First-principles data

WRuN [Imma] by DFT-HSE06 -> density of electronic states g(E) within roughly 0.2 eV on either side of the Fermi level 0.340 states/eV per atom
Al2Ga3InAs6 [Pmm2] by DFT-r2SCAN -> ΔH_f -0.5 eV per atom
Cu4Pd [I4/m], +0.75% uniaxial deformation along [001] by DFT-HSE06 -> cell volume per atom 13 A^3/atom [lab value: unstrained Cu4Pd (P42/m): volume = 12.44 Å³/atom (diffraction)]
chalcostibite CuSbS2, -1.6% equibiaxial strain in (001) by PET-OMat-S+D3(BJ) (machine-learned potential) -> elastic strain energy 3.163 meV/atom, average in-plane stress (σ_xx + σ_yy)/2 (tensile > 0) -1.588 GPa